DFT results

[PBEsol] wurtzite BP in P63mc: ΔH_f = -0.43 eV per atom; vs measured: BP (cubic, F-43m): formation enthalpy = -29 kcal/mol, or -0.629 eV/atom (295 K, from violet phosphorus)
[MACE-MPA-0 (machine-learned potential)] MgSiSb2 in P4/mmm (remark: doubtful: it relaxed to a cell whose proportions differ from the given one's by over 8%): ΔH_f = 0.20 eV per atom
[PET-OMat-S (machine-learned potential)] TiPtTe4 in P2/m (remark: doubtful: it includes the strain energy of another functional's geometry): ΔH_f = -0.44 eV per atom
[PBE+D3(BJ)] HfZrSe3Te3 in Pm: ΔH_f = -0.83 eV per atom
[r2SCAN] AgGaS2 (silver thiogallate) in Pmn21: ΔH_f = -0.53 eV per atom; vs measured: AgGaS2 (I-42d): formation enthalpy = -302.8 kJ/mol (298 K, EMF)
[PBE] CsLiAu2Cl6 in I-4m2 (remark: doubtful: it includes the strain energy of another functional's geometry): ΔH_f = -0.87 eV per atom
[LDA] ordered Mg0.5Zn0.5O in P3m1: ΔH_f = -2.36 eV per atom
[SevenNet-l3i5 (machine-learned potential)] B2 ScAg in Pm-3m: ΔH_f = -0.29 eV per atom; vs measured: formation enthalpy = -52.5 kJ/mol
[PET-OMat-S (machine-learned potential)] Bi2SbTe3 in P-3m1: ΔH_f = -0.04 eV per atom
[LDA] SnC11 in P-6m2 (remark: doubtful: it includes the strain energy of another functional's geometry): ΔH_f = 1.87 eV per atom
[PBE+U] Rb3MgNi2F9 in P63/mmc: ΔH_f = -2.94 eV per atom
[PBEsol] zinc-blende silicon carbide: ΔH_f = -0.27 eV per atom; vs measured: formation enthalpy = -65.3 kJ/mol (cubic, beta, 298.15 K)
[PBE+D3(BJ)] WMo3S8 in Cmcm: ΔH_f = -0.99 eV per atom
[r2SCAN] BaSr2Hf3O9 in P4/mmm (remark: doubtful: it includes the strain energy of another functional's geometry): ΔH_f = -3.73 eV per atom
[SCAN] ordered W0.75Mo0.25Te2 in Imm2 (remark: doubtful: it includes the strain energy of another functional's geometry): ΔH_f = -0.08 eV per atom
[PBEsol] KNa2AgO2 in I4mm: ΔH_f = -1.02 eV per atom
[r2SCAN] ordered Rb0.6Na0.4Br in I4/mmm: ΔH_f = -1.94 eV per atom
[PBE] Au3In5Sn3Sb in Amm2 (remark: doubtful: it includes the strain energy of another functional's geometry): ΔH_f = -0.09 eV per atom
[PET-OMat-S (machine-learned potential)] AlTa5C6 in P-3m1: ΔH_f = -0.48 eV per atom
[LDA] NaCu2 in Fd-3m: ΔH_f = 0.13 eV per atom
[LDA] CoNi3GeSi3 in Pm: ΔH_f = -0.48 eV per atom
[LAK] Ga2In2PSb3 in R3m (remark: doubtful: it includes the strain energy of another functional's geometry): ΔH_f = -0.21 eV per atom
[LAK] ordered Cd0.625Zn0.375Se in Cm (remark: doubtful: it includes the strain energy of another functional's geometry): ΔH_f = -0.85 eV per atom
[LDA] In2GeSiO7 in Cm (remark: doubtful: it includes the strain energy of another functional's geometry): ΔH_f = -2.28 eV per atom